C4H6S4 (P21/c) / DFT (LDA) / calculated band gap: 0.9 eV
Ag2MnSiS4 (I-42m), spins up-up-down / LDA+U / net magnetic moment μ: 0.2 μ_B/atom
Ni2In (Cmcm), +3% uniaxial strain along [100] / PET-MAD-S 1.6 (machine-learned potential) / average volume per atom: 14 Å^3/atom; vs measured: unstrained Ni2In (P63/mmc): volume = 13.56 Å³/atom (diffraction)
Ti2Br5Cl (Amm2) / r²SCAN+D3(BJ) / heat of formation: -1.7 eV/atom
oxygen (P42/mnm) / r²SCAN+D4 / strong-absorption onset (α = 10 μm⁻¹): 7.003 eV / reflectance (589 nm): 2.185 % / real part of the complex refractive index at 589 nm: 1.347 / extinction coefficient k at 589 nm: 0.000 / real part of the complex refractive index at 193 nm: 1.628 / extinction coefficient k at 193 nm: 0.000; vs measured: O2 (solid): refractive index = 1.25 (4 K)
Sc4RuFe (I422), at 4 GPa / DFT-r2SCAN / average volume per atom: 18 Å^3/atom
titanium(IV) oxide (P3121) / rigid-ion Morse (force field) / average volume per atom: 19 Å^3/atom; vs measured: TiO2 (P42/mnm): volume = 10.41 Å³/atom (diffraction)
ScAlCl6, sheet, +1.5% biaxial strain in its plane / DFT-r2SCAN / valence band maximum below the vacuum level: 8.5 eV
CuZnHgBSe4 (I-4), +1% uniaxial strain along [100] / DFT-PBEsol / average volume per atom: 21 Å^3/atom
Co21NiPt2 (Immm), at 6 GPa / DFT-r2SCAN / average volume per atom: 11 Å^3/atom
Li2HgBr4 (I-4) / mBEEF (remark: doubtful: it includes the strain energy of another functional's geometry) / energy relative to the I-42m ordering: -0.367 meV per atom
Nb4V2Mo3 (P-3m1), -1% biaxial strain in the (0001) plane / DFT-r2SCAN / average volume per atom: 16 Å^3/atom
β-trilithium tantalate, +2% uniaxial strain along [001], other dimensions held / DFT-r2SCAN / strain energy: 2.026 meV per atom / uniaxial stress σ (positive in tension): 4.229 GPa
Cu3AgO4 (Cmmm) / DFT-HSE06 / calculated band gap: 0.0 eV
C2H8ClN5O (P-1), -3% uniaxial strain along [001] / r²SCAN+D3(BJ) (remark: doubtful) / direction-averaged hole mass mh (harmonic mean): 4.095 m_0
KVHFCl2 (Pmmm) / optB88-vdW / electronic density of states near the Fermi level (within about 0.2 eV): 0.464 states/eV per atom / spin polarization near EF: 100 % / maximum local spin moment: 1.860 μB
Y2Pt3PdGa2 (P3m1) / PET-OMAD-S (machine-learned potential) / K0: 127 GPa
CuSnBiSb (Pm) / DFT (LDA) (remark: doubtful: it includes the strain energy of another functional's geometry) / heat of formation: 0.3 eV/atom
CsTcF6 (R-3m) / DFT-r2SCAN / average volume per atom: 18 Å^3/atom
YPtP (P-6m2) / DFT-PBEsol / heat of formation: -1.4 eV/atom
NbCo2 (P63/mmc), +1.6% biaxial strain in the (0001) plane / optB88-vdW / electronic density of states near the Fermi level (within about 0.4 eV): 1.498 states/eV per atom / spin polarization near EF: -4.92 % / maximum local spin moment: 0.588 μB
Ti4VGe3 (I4/mcm) / DFT-PBEsol / electronic density of states near the Fermi level (within about 0.4 eV): 0.876 states/eV per atom
BiNi8CuSn2 (P3m1) / DFT-HSE06 / calculated band gap: 0.0 eV
Ti3Ru2Cu (P4/mmm) / DFT-PBEsol / electronic density of states near the Fermi level (within about 0.2 eV): 0.714 states/eV per atom
RhAgCu6 (Pmm2) / PET-OMat-S (machine-learned potential) / Hill shear modulus: 43.68 GPa / VRH Young's modulus: 118.9 GPa / Γ-point frequency of the computational cell's topmost phonon branch: 249.4 cm-1 / Poisson's ratio (Voigt–Reuss–Hill average): 0.361 / aggregate compressional wave velocity VP: 4.609 km s⁻¹ / aggregate shear-wave velocity VS: 2.146 km s⁻¹
Rn (Im-3m) / r²SCAN+rVV10 / calculated smallest valence-to-conduction band gap at the same k-point: 5.373 eV
PdPtB (Cm) / DFT-HSE06 / calculated band gap: 0.0 eV
TiMo3 (Fm-3m) / PET-OMat-S (machine-learned potential) / K0: 214 GPa
ScGa2 (P6/mmm) / DFT-PBEsol / heat of formation: -0.6 eV/atom
HfSn3O8 (P2), at 3 GPa / DFT-r2SCAN / direction-averaged hole mass mh (harmonic mean): 2.387 m_0
Co3Ni2 (P4/mmm) / MEAM (force field) / average volume per atom: 11 Å^3/atom
WTa2S2Te4 (P3m1) / r²SCAN+D3(BJ) / heat of formation: -0.4 eV/atom